When Nb2O3 (No. 15) is calculated with DFT (r2SCAN), the formation enthalpy is -2.40 eV atom⁻¹.

We ran DFT (r2SCAN) on Mo9H11 (No. 166) and found that its shear modulus G is 144 GPa and its E-modulus is 364 GPa.

We ran DFT (r2SCAN) on Re2P (Pnma) (no spin) and found that its shear modulus G is 197 GPa and its E-modulus is 489 GPa.

We ran DFT (r2SCAN) on Na3BiZnS4 (No. 160) and found that its net magnetization is 0.00 μB per atom.

When NiTc2O5 (Cc) is calculated with r2SCAN+U, the site magnetic moment (max.) is 1.64 Bohr magnetons and the saturation magnetization is 0.27 T.

We ran DFT (r2SCAN) on CrTcAl2 (No. 225) and found that its cell volume per atom is 14.1 Å³ per atom.

When Th2B3S2 (No. 139) is calculated with DFT (r2SCAN), the net magnetization is 0.00 μB per atom.

We ran r2SCAN+rVV10 on Sr8Fe2As2S7 (No. 12) and found that its formation enthalpy is -1.97 eV atom⁻¹.

We ran DFT (r2SCAN) on Sr2CuGaO3S (No. 129) and found that its cell volume per atom is 14.7 Å³ per atom.

When Cs2WCl4F2 (I4/mmm) is calculated with r2SCAN+rVV10, the net magnetization is 0.00 μB per atom.

When Co2AlB2 (No. 65) is calculated with DFT (r2SCAN), the theoretical energy gap is 0.00 eV.

We ran r2SCAN+D4 on Si2H4Cl3 (P1) and found that its formation enthalpy is -0.50 eV atom⁻¹.

When U4Re7Si6 (No. 229) is calculated with DFT-PBE, the net magnetization is 0.06 μB per atom.

When ScPtGa (No. 62) is calculated with DFT-PBE, the ρ is 9.74 g cm⁻³, the E_compound − E_competing phases is -73 meV/atom, the energy of cohesion is 5.15 eV atom⁻¹ and the DOS(E_F) is 0.47 per eV per atom.

When CsYbBr3 (No. 221) is calculated with hybrid DFT (HSE06), the theoretical energy gap is 2.99 eV.

We ran DFT (r2SCAN) on Cu5Fe3Cr2S10 (P1) and found that its site magnetic moment (max.) is 3.35 Bohr magnetons, its saturation magnetization is 0.00 T and its energy of the lowest non-ferromagnetic order relative to the ferromagnetic state is -209 meV per magnetic atom.

We ran r2SCAN+rVV10 on K2LiTlCl6 (No. 225) and found that its ρ is 3.22 g cm⁻³, its E_compound − E_competing phases is 31 meV/atom and its energy of cohesion is 3.09 eV atom⁻¹.

We ran DFT (r2SCAN) on Mn2O3 (No. 204) and found that its ρ is 5.31 g cm⁻³, its energy of cohesion is 5.01 eV atom⁻¹ and its DOS(E_F) is 0.128 per eV per atom. In experiments on Mn2O3 (Ia-3), the density is 4.81 g/cm³ (given as specific gravity). In experiments on Mn2O3 (phase not stated), the cohesive energy is 4.71 eV per atom (heats of formation).

When Na2SO3 (No. 147) is calculated with hybrid DFT (HSE06), the theoretical energy gap is 6.44 eV.

We ran DFT-PBE on RbPO3 (No. 4) and found that its net magnetization is 0.00 μB per atom.

We ran DFT (r2SCAN) on KNaTiO3 (C2/c) and found that its ρ is 3.07 g cm⁻³, its E_compound − E_competing phases is -21 meV/atom and its energy of cohesion is 5.20 eV atom⁻¹.

When RbCuO (No. 139) is calculated with r2SCAN+rVV10, the net magnetization is 0.00 μB per atom.

When Cs3As2Br3F6 (No. 150) is calculated with r2SCAN+rVV10, the cell volume per atom is 32.5 Å³ per atom.

When PbIr2Se3 (No. 4) is calculated with r2SCAN+rVV10, the net magnetization is 0.00 μB per atom.

We ran r2SCAN+U on Li3Co5O10 (No. 12) and found that its formation enthalpy is -1.43 eV atom⁻¹.

When perovskite-type TmRh3B is calculated with DFT-PBE (remark: 4f moments left out), the net magnetization is 0.00 μB per atom. When it is measured, the saturation moment per atom is 1.16 μB (polycrystal, magnetization at 2 K in 120 kOe).

When KAgCl2 (No. 141) is calculated with hybrid DFT (HSE06), the theoretical lowest direct bandgap is 4.74 eV.

When Ba3NiFe2O9 (No. 186) is calculated with DFT (r2SCAN), the formation enthalpy is -2.13 eV atom⁻¹.

We ran hybrid DFT (HSE06) on CsBaYF6 (No. 146) and found that its theoretical energy gap is 8.15 eV.

When KPbF3 (No. 198) is calculated with DFT (r2SCAN), the cell volume per atom is 20.8 Å³ per atom.

We ran DFT (r2SCAN) on CoPtO4 (P21/c) and found that its bulk modulus is 290 GPa.

We ran DFT-PBE on CsCuWS4 (I-4) and found that its formation enthalpy is -0.79 eV atom⁻¹.